Simulation summary

With DFT (PBEsol), we obtain for rhombohedral MnS in R-3m (biaxially strained by -3.6% in the (0001) plane, cell otherwise fixed) (remark: doubtful) a strain energy of 28.04 meV atom⁻¹.
Calculations on RuCoSi2 in P4/mmm with DFT (PBE) yield an elastic Debye temperature θD of 467.2 K.
With MACE-MPA-0 (machine-learned potential), we obtain for trigonal OsTiAs in P31m a frequency of the lowest Γ-point optical mode (negative values denote imaginary frequencies) of 61.56 cm-1.
With DFT (PBEsol), we obtain for rock-salt LaP in Fm-3m a Hill-averaged shear modulus GH of 46.50 GPa, a VRH-averaged elastic modulus E of 116.4 GPa, a second-order elastic constant C11 of 181.1 GPa, a second-order elastic constant C12 of 26.44 GPa and a second-order elastic constant C44 of 32.66 GPa.
With DFT (PBE), we obtain for tetragonal TiNbHf2O8 in P-42m (uniaxially strained by +1.6% along [001]) an a of 5.068 angstrom, a lattice constant c of 5.092 angstrom, a calculated density of 7.945 g/cm³, an average nearest-neighbor distance of 1.981 angstrom, a smallest first-neighbour distance of niobium of 2.027 angstrom and a longest Nb–neighbour distance in the first coordination sphere of 2.027 angstrom.
With MACE-MPA-0 (machine-learned potential), we obtain for Pb2ZrSnO6 in P4mm a frequency of the lowest Γ-point optical mode (negative values denote imaginary frequencies) of -65.41 cm-1.
With DFT (r2SCAN), we obtain for hexagonal CrP in P63/mmc (in the unit cell of CrAs) (remark: doubtful) a ⟨vF⟩ of 4.426 10⁵ m/s.
As measured, In0.25Ga0.75N (alloy, wurtzite, P63mc) has a band gap of 2.71 eV (film, spectroscopic ellipsometry). Calculations on monoclinic ordered In0.25Ga0.75N in Cm with r2SCAN+rVV10 yield a theoretical band-gap energy of 1.35 eV.
Measurements on SiC (4-layer polytype, P63mc) at ambient pressure find a density of 3.2 g/cm³ (ceramic, sintered, mixed 4H/6H, powder with 1.69 wt% O). Measurements on SiC (4H, P63mc) at ambient pressure find a = 3.073, c = 10.05 Å. Calculations on 4H-SiC in P63mc (4 GPa) with DFT (PBEsol) yield an a of 3.062 angstrom, a lattice constant c of 10.02 angstrom, a calculated density of 3.273 g/cm³, an average nearest-neighbor distance of 1.875 angstrom, a smallest first-neighbour distance of silicon of 1.873 angstrom and a longest Si–neighbour distance in the first coordination sphere of 1.884 angstrom.
With revTPSS, we obtain for CsCa4AsO3 in P-6m2 (remark: doubtful: it includes the strain energy of another functional's geometry) a heat of formation of -1.90 eV atom⁻¹.
Calculations on trigonal WSiGe in P3212 with MACE-MPA-0 (machine-learned potential) yield a frequency of the lowest Γ-point optical mode (negative values denote imaginary frequencies) of 104.6 cm-1.
Calculations on CoPdNi2 in C2/m (-1% uniaxial strain along [100]) with DFT (PBE) yield a magnetization M of 0.85 μB per atom.
With DFT (r2SCAN), we obtain for rhombohedral SnAg2 in R-3m a theoretical band-gap energy of 0.00 eV.
With DFT (PBE), we obtain for orthorhombic ordered Hf0.75Ti0.25O2 in Pmm2 (remark: doubtful) an average electron effective mass of 3.34 m_e.
With DFT (PBEsol), we obtain for hexagonal MgTe in P63mc a frequency of the lowest Γ-point optical mode (negative values denote imaginary frequencies) of 28.60 cm-1.
Calculations on monoclinic ordered W0.5Mo0.5Te2 in P21/m (under biaxial strain of -1.6% in the (001) plane) with PBE+D3(BJ) yield an atomic volume of 24.4 Å^3/atom.
Calculations on orthorhombic WCoP in Pnma with DFT (PBE) yield a maximum atom-resolved spin moment of 0.000 μ_B.
Calculations on orthorhombic Ni3Ru5Ge4 in Pmm2 with DFT (r2SCAN) yield a near-Fermi-level density of states (DOS, window half-width ≈ 0.4 eV) of 0.847 states/eV per atom.
With DFT (r2SCAN), we obtain for ZnAsS in Pnma a heat of formation of -0.39 eV atom⁻¹.
With MACE-MPA-0 (machine-learned potential), we obtain for tetragonal ordered InP0.2As0.8 in I-4 (remark: without LO-TO splitting) a highest Γ-point phonon frequency of 299 cm-1.
Calculations on antiperovskite PdFe3N (in the unit cell of Fe3NiN) with revPBE yield a near-Fermi-level density of states (DOS, window half-width ≈ 0.2 eV) of 0.770 states/eV per atom, a spin polarization around the Fermi energy of -66.65 % and a maximum atom-resolved spin moment of 2.591 μ_B.
Calculations on CoAl3 in P4/mmm (+1.6% biaxial strain in the (001) plane) with DFT-LDA yield a near-Fermi-level density of states (DOS, window half-width ≈ 0.2 eV) of 0.492 states/eV per atom, a ⟨vF⟩ of 5.372 10⁵ m/s, a strain energy of 5.314 meV atom⁻¹ and an average in-plane normal stress (+ tensile, − compressive) of 3.403 GPa.
With HSEsol, we obtain for orthorhombic AlGa2As3 in Imm2 (under biaxial strain of +1.6% in the (001) plane) a theoretical band-gap energy of 1.41 eV.
With DFT (PBE), we obtain for orthorhombic Ni2Ge in Pnma a longest Ni–neighbour distance in the first coordination sphere of 2.818 angstrom.
With DFT (PBEsol), we obtain for trigonal Cr3Ta3C4 in P3m1 a near-Fermi-level density of states (DOS, window half-width ≈ 0.4 eV) of 0.633 states/eV per atom, a spin polarization around the Fermi energy of 21.28 % and a maximum atom-resolved spin moment of 1.494 μ_B.
Calculations on triclinic AlSc2YN4 in P1 with LAK (remark: doubtful: it includes the strain energy of another functional's geometry) yield a heat of formation of -1.68 eV atom⁻¹.
With DFT-LDA, we obtain for rhombohedral Al4AgPtRu2 in R-3m an atomic volume of 13.6 Å^3/atom.
Calculations on tetragonal Na4AsBr in I4/mmm with DFT-LDA (remark: without LO-TO splitting) yield a highest Γ-point phonon frequency of 217 cm-1.
Calculations on trigonal ordered In0.5Sc0.5N in P3m1 with GW (G0W0 from PBE) yield a theoretical smallest valence-to-conduction band gap at the same k-point of 2.116 eV.
With DFT (r2SCAN), we obtain for LaThRu6B4 in P6/mmm (-2% biaxial strain in the (10-10) plane) an atomic volume of 13.2 Å^3/atom.
With r2SCAN0, we obtain for ScSnGeSbSe5 in P3m1 (-2% biaxial strain in the (0001) plane) (remark: doubtful: it includes the strain energy of another functional's geometry) a strain energy of -3.563 meV atom⁻¹.
Calculations on In4N3Sb in P3m1 with optB88-vdW yield an atomic volume of 20.9 Å^3/atom.